DFT results

formula, space group, case, measured, functional, remark, result
HfMo3V2N6, "P3m1, no. 156", -, -, AM05, doubtful: it includes the strain energy of another functional's geometry, E_f -1.06 eV per atom
sodium tantalate, "Pm-3m, no. 221", in the NaUO3 lattice, -, PBEsol+SOC, -, average electron effective mass 0.43 m₀
Mo2Hf2C3, R3m, -, -, vdW-DF-C09, -, computed band gap 0.00 eV
ordered Ta0.25Nb0.75S2, "Imm2, no. 44", P = 1.5 GPa, -, r2SCAN+D3(BJ), -, unit cell dimension a 3.311 Å; unit-cell parameter b 23.40 Å; c-axis lattice parameter 5.744 Å; density ρ 5.345 g/cm³; ⟨dNN⟩ 2.457 Å; minimum first-shell distance around S 2.440 Å
BaPbCl, "R-3m, no. 166", -, -, SevenNet-0+D3(BJ) (machine-learned potential), -, V/N 35.1 A^3/atom
wurtzite-stannite Cu2CdSiS4, -, ε_biax = +1.5% in the (010) plane, unstrained Cu2CdSiS4 (Pmn21): volume = 19.24 Å³/atom (diffraction), PBEsol, -, V/N 19.1 A^3/atom
Ca2NiO3F, "P4/nmm, no. 129", -, -, HSE06, -, elastic stiffness c44 38.97 GPa; maximum atom-resolved spin moment 0.818 μ_B; Hill-averaged Poisson ratio 0.310; longitudinal sound velocity vl (polycrystalline) 7.080 km/s; shear sound speed (polycrystalline) 3.715 km/s; elastic-constant Debye temperature TD 542.6 K
Mo6C5, "C2/m, no. 12", -, -, SevenNet-l3i5 (machine-learned potential), -, minimum optical phonon frequency ω_min at the Γ point (imaginary modes negative) 75.01 cm-1
ordered SnS0.8Se1.2, "C2/m, no. 12", -, -, rev-vdW-DF2, -, hole effective mass mh* harmonically averaged over directions 0.894 m₀
SmIr3B, "Pm-3m, no. 221", -, -, r2SCAN, -, computed band gap 0.00 eV
SrCuTeF, "P4/nmm, no. 129", -, -, PET-MAD-S 1.6+D3(BJ) (machine-learned potential), -, E_f -2.15 eV per atom
CaSnS2, Fd-3m, -, -, PBEsol, -, E_f -1.28 eV per atom
silver aluminium sulfide, "P3m1, no. 156", under uniaxial strain of -1% in the [11-20] direction, unstrained AgAlS2 (P3m1): volume = 18.14 Å³/atom (diffraction), r2SCAN, -, V/N 18.2 A^3/atom
ReFeCoGe, "F-43m, no. 216", -, -, r2SCAN, -, E_f 0.23 eV per atom
HgCd2SSe2, "Imm2, no. 44", -, -, HISS+SOC, -, computed Eg (direct) 1.355 eV; hole effective mass mh* harmonically averaged over directions 0.254 m₀
Pb4SnSTe4, I4/mmm, -, -, HSE06, -, unit cell dimension a 4.535 Å; c-axis lattice parameter 31.86 Å; density ρ 7.551 g/cm³; ⟨dNN⟩ 3.098 Å; minimum first-shell distance around Sn 3.119 Å; first-shell Sn bond distance (max.) 3.207 Å